DFT results

Formula; Space group; Case; experimental value; Theory; Remark; Result
alpha-SnF2; C2/c; Ge substituting for Sn (3-fold site), 12.5% Ge; -; HSE06; -; "calculated largest gap near EF 4.167 eV; calculated energy of the lowest unoccupied state relative to the highest occupied state 4.167 eV"
tetragonal zirconium silicon telluride; P4/nmm; atomically thin sheet, 2 layers; -; HSE03; -; E_vac − EF 5.10 eV
tetragonal Ru2SrP2; I4/mmm; neutral B interstitial (B_i), 25-atom cell; -; r2SCAN-L; -; density of states within about 0.4 eV of the Fermi energy 0.349 states/eV per atom
hexagonal PtRu5; P-6m2; (11-20)-oriented surface, 8.1 Å film; -; r²SCAN; -; E_vac − EF 4.61 eV
tetragonal beryllia; P4_2/mnm; Pt-for-Be substitution (Pt_Be), 3.12% Pt; undoped BeO (wurtzite, P63mc): band gap 10.6 eV; B3LYP; -; "calculated largest gap near EF 2.747 eV; calculated energy of the lowest unoccupied state relative to the highest occupied state 2.590 eV; net μ_spin per cell 2 μB; maximum spin magnetic moment on a single atom 1.118 μB"
trigonal magnesium orthosilicate; P-3m1; Be-for-Si substitution (Be_Si), 1 in 6; -; r²SCAN; -; substitutional energy 6.66 eV
Ti8C4O3; C2/m; Ge substituting for C (site 3 of 3), 1 in 8; -; HSE06; -; density of states within about 0.4 eV of the Fermi energy 0.309 states/eV per atom
tetragonal Ag2MgGeO4; I-4; Ga-for-Mg substitution (Ga_Mg), 1 in 4; -; r²SCAN; -; "cell length a 5.101 Å; c 8.457 Å; mean dopant-site bond length (CN = 4) 1.849 Å; relative change in volume per atom 0.175 %"
orthorhombic MoNb2ZrS8; Imm2; neutral H interstitial (H_i), 24-atom cell; -; rVV10; -; maximum change in position of a host atom 0.056 Å
rhombohedral SnTiCo2O6; R3; -; -; r²SCAN; -; atomic volume 10.8 Å³ per atom
Cd3ZnS3Se; Amm2; Au substituting for Cd (next to 2 S and 2 Se), 1 in 12; -; LDA; doubtful: it includes the strain energy of another functional's geometry; substitutional energy 2.12 eV
MgGeAs2; I-42d; W substituting for Mg, 1 in 10; -; mTASK; -; "calculated largest gap near EF 0.832 eV; calculated energy of the lowest unoccupied state relative to the highest occupied state 0.832 eV"